| formula | space group | system | functional | remark | result | observed |
|---|---|---|---|---|---|---|
| UAuSb2 | P4/nmm | +2% biaxial strain in the (001) plane | r2SCAN | - | density of electronic states g(E) within roughly 0.4 eV on either side of the Fermi level 0.805 states/eV per atom; maximum spin magnetic moment on a single atom 2.458 μB | - |
| Sc₃As₂Se | P6₃/mmc | under uniaxial strain of +1.5% in the [0001] direction | PBEsol | - | density of electronic states g(E) within roughly 0.4 eV on either side of the Fermi level 0.319 states/eV per atom; strain energy Es 1.716 meV/atom; stress along the uniaxial loading direction (positive for tension) 1.832 GPa | - |
| VS₃ | P1̄ | [100]–[010] shear strain: +4.5% | optB88-vdW | - | density of electronic states g(E) within roughly 0.4 eV on either side of the Fermi level 0.310 states/eV per atom; maximum spin magnetic moment on a single atom 1.041 μB | - |
| WMo₂TaO₈ | P2/m | [100]–[001] shear strain: +2.25% | HSE06 | - | density of electronic states g(E) within roughly 0.4 eV on either side of the Fermi level 0.250 states/eV per atom | - |
| La₂LuNi₉ | R3̄m | - | SOGGA | - | density of electronic states g(E) within roughly 0.4 eV on either side of the Fermi level 1.012 states/eV per atom | - |
| Ru₂Ir₉Co | P4/mmm | - | optPBE-vdW | - | density of electronic states g(E) within roughly 0.4 eV on either side of the Fermi level 1.002 states/eV per atom; electron spin polarization in an energy window around EF -0.47 % | - |
| V₂NiRu₇Si₆ | Fmm2 | -0.75% (001) biaxial strain | PBEsol | - | density of electronic states g(E) within roughly 0.4 eV on either side of the Fermi level 0.564 states/eV per atom; strain energy Es 2.052 meV/atom; average in-plane normal stress (+ tensile, − compressive) -3.442 GPa | - |
| SrPtPb | P2₁3 | +3% biaxial strain parallel to (001), zero out-of-plane strain | rSCAN | - | density of electronic states g(E) within roughly 0.4 eV on either side of the Fermi level 0.489 states/eV per atom | - |
| PdPtB | Pmn2₁ | - | LDA | - | density of electronic states g(E) within roughly 0.4 eV on either side of the Fermi level 0.272 states/eV per atom | - |
| Ti₃Ru₂Cu | P4/mmm | - | PBEsol | - | density of electronic states g(E) within roughly 0.4 eV on either side of the Fermi level 0.681 states/eV per atom | - |
| Zr3Ta4C7 | R3m | - | PBEsol | - | density of electronic states g(E) within roughly 0.4 eV on either side of the Fermi level 0.278 states/eV per atom | - |
| In4SnSe8 | R3m | - | PBEsol | - | density of electronic states g(E) within roughly 0.4 eV on either side of the Fermi level 0.385 states/eV per atom | - |
| strontium iron tungstate (Sr₂FeWO₆) | Fm3̄m | ferromagnetic configuration | BEEF-vdW | doubtful: the cell isn't fully relaxed | density of electronic states g(E) within roughly 0.4 eV on either side of the Fermi level 0.215 states/eV per atom; electron spin polarization in an energy window around EF -98.51 %; maximum spin magnetic moment on a single atom 3.698 μB | Sr2FeWO6 (P21/c): ordered moment = 3.86 μB (for Fe, 10 K, neutron powder diffraction) |
| CrPt₅ | Pm | with the lattice vectors of CrAu₅ | HSE06 | doubtful: this method may have relaxed the cell to another structure than the given one | density of electronic states g(E) within roughly 0.4 eV on either side of the Fermi level 0.710 states/eV per atom; electron spin polarization in an energy window around EF -8.28 %; maximum spin magnetic moment on a single atom 3.628 μB | - |
| Fe₂CoNiGe₈ | Immm | +1.6% biaxial strain parallel to (010), zero out-of-plane strain | PBEsol | - | density of electronic states g(E) within roughly 0.4 eV on either side of the Fermi level 0.397 states/eV per atom; electron spin polarization in an energy window around EF 21.57 %; maximum spin magnetic moment on a single atom 0.682 μB; strain energy Es 8.028 meV/atom; average in-plane normal stress (+ tensile, − compressive) 4.638 GPa | - |
| Hf₁₁Ru | Immm | - | SOGGA | - | density of electronic states g(E) within roughly 0.4 eV on either side of the Fermi level 1.045 states/eV per atom | - |